Computed values

At the DFT-LDA level, the (10-11) surface of SrOs2O6 [P-31m] (10.2 Å film) shows a work function φ of 4.81 eV.
According to PET-OMat-S (machine-learned potential), hexagonal CrIr2 [P-62m] has an elastic constant C44 of 142.7 GPa, a Poisson's ratio (Hill) of 0.295, a v_L (polycrystal) of 5.428 km/s, a transverse sound velocity v_t of the polycrystalline aggregate of 2.928 km/s and a Debye characteristic temperature from elastic data of 407.7 K.
At the DD-r2SCANH level, an antimony atom occupying a germanium lattice site in tetragonal GeO2 [I-4] (site fraction 1/12) (remark: doubtful) shows a calculated largest gap near E_F of 4.427 eV. Measurements on undoped GeO2 (rutile, P42/mnm) find a band gap of 4.68 eV.
At the HSE level, a neutral phosphorus vacancy defect (site 2 of 2) in orthorhombic Ga5P3As2 [Imm2] (50-atom simulation cell) shows a calculated largest gap near E_F of 0.480 eV, a calculated energy of the lowest unoccupied state relative to the highest occupied state of 0.403 eV, a M_tot per cell of 1 μB and a max. atomic spin moment m_s of 0.185 μB. In the lab, undoped GaAs0.4P0.6 (alloy, F-43m) shows a band gap of 2.1 eV (300 K).